Simulation summary

Calculations on PbGe6S2Se5 (space group C2/m) with PET-MAD-S 1.6 (machine-learned potential) yield a bulk modulus of 39 GPa. Calculations on NaSr2Fe2N3 (space group C2/c) (-3% uniaxial strain along [100]) with PET-OMat-S (machine-learned potential) yield an energy relative to the unstrained cell of 2.455 meV/atom and a uniaxial stress, positive in tension of -1.592 GPa. Calculations on Sr2Bi2O2Se3 (space group C2/m) with r2SCAN+rVV10 yield a calculated smallest direct gap of 1.534 eV. With LDA, we obtain for AlB2-type tantalum diboride (uniaxial strain ε = +3.6% along [11-20]) a calculated band gap of 0.0 eV. In experiments on unstrained TaB2 (P6/mmm), the band gap is 0 eV (metallic, no gap). Calculations on Mg5ZnSe3Te3 (space group P3m1) with BLYP yield a hole mass (harmonic mean over directions) of 0.369 m_e. Calculations on Ti6ZnGa (space group Pm-3) with PBEsol yield a density of states within about 0.2 eV of the Fermi level of 0.807 states/eV per atom. With HSEsol, we obtain for La3TiSb5 (space group P6_3/mcm) (uniaxial strain ε = -3% along [11-20]) (remark: doubtful) a density of states within about 0.4 eV of the Fermi level of 0.251 states/eV per atom. Calculations on LaLu2TaO7 (space group Cmcm) (+0.75% biaxial strain in the (001) plane) with r2SCAN yield a volume of 14 Å³ per atom. With N12, we obtain for NaZr3O6 (space group Cm) (remark: doubtful: it includes the strain energy of another functional's geometry) an energy of formation of -3.0 eV per atom. With HSE06, we obtain for Mg2Y6N (space group Fm-3m) (under biaxial strain of -0.8% in the (001) plane) a calculated band gap of 0.0 eV. Calculations on GaB2As3 (space group Imm2) (on the lattice of GaB2P3) with CAM-B3LYP yield a calculated band gap of 3.6 eV. Calculations on Sc2MnNi3 (space group Cmmm) with PET-OMat-S (machine-learned potential) yield a lowest optical phonon at the zone centre (negative if imaginary) of 87.52 cm⁻¹. With BEEF-vdW, we obtain for CaZn2Bi2 (space group P-3m1) (remark: doubtful: the cell is unstable against strain in DFT) a bulk modulus of 33 GPa. With PBEsol, we obtain for BaSi4O9 (space group C2) a static permittivity of 11. Calculations on Rh5Fe (space group P4/mmm) (at 15 GPa) with WC (remark: not the ground state) yield a density of states within about 0.2 eV of the Fermi level of 1.210 states/eV per atom, a spin polarisation near the Fermi level of 5.46 %, a largest spin moment on one atom of 1.992 μB, a magnetocrystalline anisotropy (positive for an easy axis) of -0.040 meV/atom, a magnetocrystalline anisotropy per volume (positive for an easy axis) of -0.515 MJ/m³ and an orbital moment of the most magnetic element of 0.061 μB. Calculations on ordered Sn0.25Ge0.75 (space group R3m) (P = 0.5 GPa) with r2SCAN yield a change in volume of -0.804 %. With HSE06, we obtain for wurtzite indium phosphide (space group P6_3mc) (under biaxial strain of -0.8% in the (10-10) plane) a volume of 25 Å³ per atom. When unstrained InP (F-43m) is measured, the volume is 25.41 Å³/atom (diffraction). Calculations on AgNaIn2Te4 (space group I-4) (with the lattice vectors of AgCuIn2Te4) with HSE06 yield a calculated band gap of 1.8 eV. Calculations on TaWC2 (space group Imm2) (with the lattice vectors of TaWN2) with MACE-MPA-0 (machine-learned potential) yield a bulk modulus of 530 GPa. With vdW-DF3-opt1, we obtain for TaCu (space group Pm-3m) a density of states within about 0.2 eV of the Fermi level of 0.492 states/eV per atom and a mean Fermi velocity of 3.843 10⁵ m/s. Calculations on COS (carbonyl sulfide) (space group R3m) (under biaxial strain of +2% in the (10-10) plane) with LDA (remark: doubtful) yield a hole mass (harmonic mean over directions) of 2.964 m_e. With LDA, we obtain for Bi2Si2O7 (space group C2/m) a mean electron mass of 0.76 electron masses. With PET-OMat-S (machine-learned potential), we obtain for Fe2RhMn3Ni2 (space group R3m) a shear modulus (Hill average) of 87.34 GPa, a Young's modulus (Hill average) of 209.7 GPa, an elastic constant C11 of 255.7 GPa, an elastic constant C12 of 48.09 GPa, an elastic constant C13 of 32.05 GPa and an elastic constant C33 of 316.6 GPa. With HSE06+D3, we obtain for alpha-nitrogen (space group Pa-3) a calculated smallest direct gap of 9.606 eV and an energy relative to the P63/mmc structure of -7.11 meV/atom. In the lab, N2 (Pa-3) shows an optical gap of 8.5 eV (film, 6 K, VUV absorption).